At the r2SCAN meta-GGA level, the O_N defect (site 2 of 2) in In₃NP₂ (Pm) (1 out of 4) shows a lattice parameter a of 6.855 Å, a lattice parameter b of 4.003 Å, a length of lattice vector c of 9.668 Å, a mean distance between the dopant and its 4 nearest neighbours of 2.318 Å and a volume change per atom of 1.006 %.
At the MACE-MPA-0+D3(BJ) (machine-learned potential) level, LiCaHSiO₄ (P2₁) shows a compression modulus of 82 GPa.
At the DFT (PBE) level, NaAu₃ (Fm3̄m) (remark: doubtful: the cell and its end members may not have kept one structure) shows a ΔE_mix vs. Im3̄m Au and Im3̄m Na of -154.5 meV per atom.
At the DFT (PBE) level, defect chalcopyrite zinc indium telluride shows a CBM effective mass of 0.09 m_e.
At the MACE-MPA-0 (machine-learned potential) level, the (100) surface of NaCuSe (P4/nmm) (8.1 Å film) shows a γ_surf of 0.38 J m⁻².
At the WC level, a (010)-oriented ordered Zr₀.₅Ti₀.₅O₂ surface (Pc) (9.9-Å-thick slab) shows an IP of 7.47 eV.
According to rev-vdW-DF2, 3R-tungsten disulfide has an atomic volume of 18.1 Å³/atom. In experiments on it, the volume is 17.74 Å³/atom (diffraction).
According to MACE-MPA-0 (machine-learned potential), the V_O (q = 0) defect (site 1 of 2) in barium zirconate (I4/mcm) (30-atom simulation cell, with respect to the elemental phases) has a formation energy E_f of 6.07 eV.
According to r2SCAN meta-GGA, the Au_Al defect in HfAl₂ (Fd3̄m) (dopant: Au, 3.12%) has a lattice parameter a of 7.425 Å, a mean distance between the dopant and its 6 nearest neighbours of 2.599 Å and a volume change per atom of 0.016 %.
According to DFT (PBE), a (001)-oriented cobalt monoboride surface (Pnma) (7.8-Å-thick slab) (remark: doubtful: it includes the strain energy of another functional's geometry) has a γ_surf of 3.26 J m⁻².
According to DFT (PBEsol), the (11-20) surface of La2Au2SnAs (P-6m2) (4.7 Å film) (remark: doubtful) has a DOS within ~0.2 eV of EF of 0.475 states/eV per atom.
At the DFT (PBEsol) level, B20 RuGe (P213) shows an atomic volume of 14.1 Å³/atom.
At the r2SCAN meta-GGA level, Cs₃Bi₂AsF₁₈ (P3̄) shows a density of 4.748 g/cm^3, a mean nearest-neighbour distance of 2.066 Å, a lattice parameter a of 7.860 Å, a length of lattice vector c of 8.063 Å, an average distance from As to its 6 nearest neighbors of 1.750 Å and an average distance from Bi to its 6 nearest neighbors of 2.014 Å.
At the DFT (PBE) level, a (101̄0)-oriented HfSiC₂ surface (P6₃mc) (8.8-Å-thick slab) shows an IP of 4.52 eV.
According to DFT-LDA, a nanosheet of ordered InSe₀.₅S₀.₅ (P6₃mc) (number of layers: 1) (remark: doubtful) has an electron affinity χ of 4.91 eV.
According to DFT (PBEsol), the (010) surface of MgYRu (Cmcm) (9.1 Å film) has an electron work function of 3.40 eV.